Simulation summary

At the PBEsol level, monoclinic Ag-Cu compound Ag3Cu5 (space group #10) (+1.5% biaxial strain in the (001) plane) shows a mean atomic volume of 13.6 Å³ per atom.
At the GFN1-xTB (tight binding) level, trigonal Ga6NP4As (space group #156) shows a mean atomic volume of 21.2 Å³ per atom.
At the MACE-MPA-0 (machine-learned potential) level, orthorhombic Li3AgI4 (lithium silver iodide) (space group #25) shows a mean atomic volume of 34.6 Å³ per atom.
At the r²SCAN level, tetragonal Ca-Pt-Al-Sn compound CaPt2AlSn (space group #129) (-2% uniaxial strain along [110]) shows a mean atomic volume of 20.3 Å³ per atom.
At the EAM (force field) level, orthorhombic Ni-Ta-Mo compound NiTaMo4 (space group #65) shows a mean atomic volume of 15.4 Å³ per atom.
At the SevenNet-l3i5 (machine-learned potential) level, monoclinic SrLaO4 (strontium lanthanum oxide) (space group #8) shows a mean atomic volume of 16.7 Å³ per atom.
According to PET-OMAD-S (machine-learned potential), monoclinic Pb3S2Se (space group #15) has a mean atomic volume of 26.6 Å³ per atom.
At the r²SCAN level, Ba2Zn2GeSn (space group P-6m2) shows a mean atomic volume of 29.7 Å³ per atom.
According to vdW-DF-cx, Lu2AlNbO7 (space group Cm) (-0.8% biaxial strain in the (001) plane) has a mean atomic volume of 14.0 Å³ per atom.
According to PBEsol, orthorhombic Hg-Cu compound Hg7Cu (space group #69) has a mean atomic volume of 21.4 Å³ per atom.
At the r²SCAN level, RuAl2 (space group Fddd) (-2% biaxial strain in the (001) plane) shows a mean atomic volume of 13.3 Å³ per atom.
At the PET-OMat-S (machine-learned potential) level, orthorhombic MgCuAgI4 (magnesium copper silver iodide) (space group #39) shows a mean atomic volume of 36.3 Å³ per atom.
According to rVV10, monoclinic C2H6N4Se2 (space group #14) has a mean atomic volume of 11.4 Å³ per atom.
According to SevenNet-l3i5 (machine-learned potential), orthorhombic PbSnIn2Au8Sb4 (space group #65) has a mean atomic volume of 24.4 Å³ per atom.
According to r²SCAN, orthorhombic Ti-Al compound TiAl2 (space group #63) has a mean atomic volume of 16.0 Å³ per atom. Experimentally, TiAl2 (Cmmm) has a volume of 16.09 Å³/atom (diffraction).
At the HSE06 level, monoclinic ordered In0.4Ga0.6P0.8As0.2 (space group #8) (+2% uniaxial strain along [100]) shows a mean atomic volume of 23.0 Å³ per atom.
At the PBEsol level, trigonal ordered Hf1.5Zr3Ti1.5FeSe2 (space group #157) (at 6 GPa) shows a mean atomic volume of 17.1 Å³ per atom.
According to PBEsol, BaZnSb2 (space group I4/mmm) has a mean atomic volume of 28.9 Å³ per atom.
According to rev-vdW-DF2, monoclinic CuNCO (space group #11) (-1.5% biaxial strain in the (001) plane) (remark: doubtful: it relaxed to a cell whose proportions differ from the given one's by over 8%) has a mean atomic volume of 13.6 Å³ per atom.
According to r²SCAN, tetragonal CaRu2BPb2 (space group #123) has a mean atomic volume of 19.7 Å³ per atom.
At the r²SCAN level, tetragonal SrTe3 (strontium telluride) (space group #113) shows a mean atomic volume of 33.7 Å³ per atom.
According to r2SCAN+D3(BJ), C7H3ClN2O2 (space group P-1) (at 6 GPa) has a mean atomic volume of 9.7 Å³ per atom. Experimentally, C7H3ClN2O2 (P-1) at ambient pressure has a volume of 12.91 Å³/atom (294 K, diffraction).
According to PET-MAD-S 1.6+D3(BJ) (machine-learned potential), monoclinic HfGe3O8 (space group #9) has a mean atomic volume of 9.8 Å³ per atom.
According to r2SCAN-L, hexagonal ZrTe (zirconium telluride) (space group #187) (-2.4% uniaxial strain along [11-20]) has a mean atomic volume of 24.1 Å³ per atom. In experiments on unstrained ZrTe (P-6m2), the volume is 23.68 Å³/atom (diffraction).
At the r²SCAN level, monoclinic ordered In0.8Al0.2P0.2As0.8 (space group #8) (+2% biaxial strain in the (001) plane) shows a mean atomic volume of 27.2 Å³ per atom.
At the HSE06 level, monoclinic CuCdGaS3 (copper cadmium gallium sulfide) (space group #9) (P1 order with 71% unlike pairs) shows a mean atomic volume of 21.0 Å³ per atom.
At the PBEsol level, monoclinic Pd3IrTe6 (palladium iridium telluride) (space group #8) shows a mean atomic volume of 23.1 Å³ per atom.
At the PBEsol level, tetragonal Os-Pt-Ni compound OsPt4Ni3 (space group #139) shows a mean atomic volume of 13.2 Å³ per atom.
According to r2SCAN+D3(BJ), monoclinic C8H7AsO2 (space group #4) has a mean atomic volume of 11.1 Å³ per atom.
According to MS0, hexagonal LuAuSi (lutetium gold silicide) (space group #187) (+1.5% uniaxial strain along [0001]) has a mean atomic volume of 18.6 Å³ per atom. Experiment gives unstrained LuAuSi (P-6m2) a volume of 18.79 Å³/atom (diffraction).
At the revTPSS level, L12 SnPt3 (space group #221) (-1% uniaxial strain along [111]) shows a mean atomic volume of 16.0 Å³ per atom. In experiments on unstrained SnPt3 (Pm-3m), the volume is 16.00 Å³/atom (diffraction).
According to SevenNet-l3i5 (machine-learned potential), TaNb5Ir2 (space group P-4m2) has a mean atomic volume of 17.4 Å³ per atom.